First-principles data

With r²SCAN+rVV10, we obtain for MgGa2Te4 (I-4) a density of 4.99 g/cm³, an energy above competing phases of -5 meV/atom and a cohesive energy of 3.11 eV/atom. Calculations on BaSc2Si3O10 (P21/m) with DFT (r2SCAN) yield a formation energy of -3.39 eV per atom. Calculations on Sr24HfGe7O40 (Imm2) with r²SCANh yield a calculated band gap with spin-orbit coupling of 4.29 eV, a density of 5.31 g/cm³ and an energy above competing phases of 52 meV/atom. With DFT-PBEsol, we obtain for ZrTi3(21-31) surface (P63/mmc) a work function of 3.72 eV. With r²SCANh, we obtain for α-NbO2 a formation energy of -2.81 eV per atom. Experimentally, NbO2 (I41/a) has a formation enthalpy of -796.2 kJ/mol (298 K). Calculations on Rb2NpO4 (I4/mmm) with r²SCAN+U yield a volume of 18.6 Å³ per atom. Calculations on an interstitial lithium atom (Li_i) in Ag3SbS4 (Pmn21) with the study of a defect (r²SCAN, against HSE06's band edges) yield a defect's formation energy in mid-gap, under the growth that favours it of 0.55 eV and an interstitial's formation energy in mid-gap, from its element of -1.83 eV. With the study of a defect (r²SCAN, against HSE06's band edges), we obtain for a potassium-for-cadmium substitution (K_Cd) in CdZnSi2P4 (I-4) a defect's formation energy in mid-gap, under the growth that favours it of 3.06 eV. Calculations on Ga7Ta8ReF48 (P1) with DFT (r2SCAN) (remark: the magnetic order is undecided) yield a largest atomic moment of 3.23 μB, a magnetisation of 0.07 T and a lead of parallel spins over the best other order of 0.0 meV per magnetic atom. Calculations on MgCu5(10-14) surface (R32) with DFT (r2SCAN) yield a work function of 4.11 eV. With r²SCAN+rVV10, we obtain for RbBa2Bi5 (Cmc21) a shear modulus of 10 GPa and a Young's modulus of 27 GPa. Calculations on Pr2NiGa12 (P4/nbm) with DFT (r2SCAN) yield a bulk modulus of 79 GPa. With hybrid DFT (HSE06), we obtain for Ba15MgHf4Ti12O48 (Cm) a net magnetic moment of 0.00 μB per atom. Calculations on the (211) surface of Ir3Ge4 (Pnma) with DFT (r2SCAN) yield a surface energy of 1.36 J/m². With DFT (r2SCAN), we obtain for TiRh2 (Pnma) an elongation of the equilibrium shape of 1.01, a flatness of the equilibrium shape of 1.01, a share of the equilibrium shape on its main form of face of 19.2 %, a mean surface energy of the equilibrium shape of 2.39 J/m², a formation energy of a 5 nm particle of -0.522 eV per atom and a sphericity of the equilibrium shape of 0.97. Calculations on U2V2O11 (P21/c) with hybrid DFT (HSE06) yield a calculated least direct gap of 4.39 eV, a density of 4.93 g/cm³ and an energy above competing phases of -10 meV/atom. As measured, U2V2O11 (monoclinic) has a density of 5.6 g/cm³ (experimental density). With hybrid DFT (HSE06), we obtain for Magnéli phase V5O9 (P-1) a volume of 10.1 Å³ per atom. In the lab, it shows a volume of 10.09 Å³/atom (diffraction). Calculations on Pd15MoSe32 (P-1) with hybrid DFT (HSE06) yield a calculated band gap of 0.00 eV. With DFT (r2SCAN), we obtain for La2Pt6Si (P-3m1) a density of 14.53 g/cm³, an energy above competing phases of 42 meV/atom, a cohesive energy of 6.26 eV/atom and a states at Fermi level of 0.36 per eV per atom. Calculations on the (01-13) surface of α-Ta2C (P-3m1) with DFT-PBEsol yield a surface energy of 3.34 J/m². With hybrid DFT (HSE06), we obtain for InNbO3 (Fd-3m) a net magnetic moment of 0.00 μB per atom. Calculations on Tl3GeF7 (P4/mbm) with DFT (r2SCAN) yield a volume of 17.1 Å³ per atom. Calculations on the (201) surface of Pd8Si2P (C2/m) with RPBE yield an adsorption energy of H by RPBE of 0.00 eV, an adsorption energy of OH by RPBE of 0.16 eV and an adsorption energy of H less that of OH by RPBE of -0.17 eV. With HSE06 with spin-orbit coupling, we obtain for Au3InBi2 (R-3m) a calculated band gap of 0.00 eV.